SrZrO3 in Pnma, -3% uniaxial strain along [010], other dimensions held by r2SCAN → E(ε) − E(0) 12.53 meV per atom, applied uniaxial stress (σ > 0 for tension) -9.570 GPa
rhombohedral Li8ZrO6 in R-3, external pressure of 9 GPa by SCAN (remark: doubtful) → electron band mass 1.88 m_0
Pb3Nb2O8 in C2 by PBE (remark: doubtful) → electron band mass 1.10 m_0
tetragonal PbHgSTe in P4/mmm by r2SCAN+SOC → average volume per atom 27.8 Å³/atom
GaAlB2N4 in P-6m2 by LDA → orientationally averaged effective hole mass (harmonic average) 0.528 m_0
ZrTi3Si8 in C222 by SevenNet-l3i5 (machine-learned potential) → average volume per atom 14.8 Å³/atom
t-tellurium by PBEsol → average volume per atom 32.0 Å³/atom [experiment: volume = 33.94 Å³/atom (diffraction)]
rhombohedral Li2ZrMoO6 in R3 by MACE-MPA-0 (machine-learned potential) → modulus of rigidity (Hill average) 56.97 GPa, polycrystalline Young's modulus (Hill) 143.3 GPa, elastic stiffness c11 171.9 GPa, elastic stiffness c12 60.82 GPa, elastic stiffness c13 55.41 GPa, elastic stiffness c33 201.7 GPa
cubic lead hafnate by PBEsol (remark: without LO-TO splitting) → highest-frequency Γ mode without LO–TO splitting 580 1/cm
trigonal BaAuInAs2 in P3m1, ε_[0001] = -1.5%, uniaxial by HSE06 → calculated bandgap energy 0.00 eV
BiAs3Se2Te4, sheet by HSE06 → calculated bandgap energy 0.98 eV
monoclinic BaEuNi4P4 in C2/m by PET-OMat-S (machine-learned potential) → average volume per atom 17.2 Å³/atom